TASK predicts that SiAsS3 (space group C2/m) has a mean electron effective mass of 0.74 m_e.
PBEsol+DMFT gives dinickel phosphide (Ni2P) (space group I4/mcm) (on the lattice of Ni2B) a largest lasting moment of a d shell in the paramagnet of 0.000 μB, a largest instantaneous moment of a d shell of 0.922 μB and a mass enhancement of the quasiparticles of 1.123.
DFT-r2SCAN gives AuPd4Fe (space group Pmmm) (spins up-up-down-down) a computed band gap of 0.00 eV.
DFT-HSE06 predicts that ZrAgNO (space group P4/mmm) (at 2.5 GPa) has a density of states within about 0.2 eV of the Fermi level of 0.176 states/eV per atom and a mean Fermi velocity of 7.703 10⁵ m/s.
Experiment gives unstrained SiO2 (P42/mnm) an optical gap of 8.75 eV (single crystal, 290 K, optical absorption threshold). TASK predicts that silicon(IV) oxide (SiO2) (space group P6322) (-2.4% uniaxial strain along [0001], other dimensions held) has a computed smallest direct gap of 8.611 eV.
DFT-PBEsol predicts that SrSnTi2O6 (space group R3) (on the lattice of SrSnHf2O6) has an elastic constant C13 of 18.64 GPa, an elastic constant C33 of 14.21 GPa, an elastic constant C44 of 23.59 GPa, a Poisson's ratio (Hill average) of 0.215, a longitudinal speed of sound in a polycrystal of 3.710 km/s and a transverse speed of sound in a polycrystal of 2.234 km/s.
Experiment gives unstrained BN (hexagonal, P63/mmc) a band gap of 5.95 eV (single crystal, direct, estimated from experiment). rev-vdW-DF2 predicts that h-boron nitride (-3.6% uniaxial strain along [1-100], other dimensions held) has a computed band gap of 3.63 eV.
rVV10 gives Hf4Se2TeS5 (space group Cm) a mean electron effective mass of 0.44 m_e.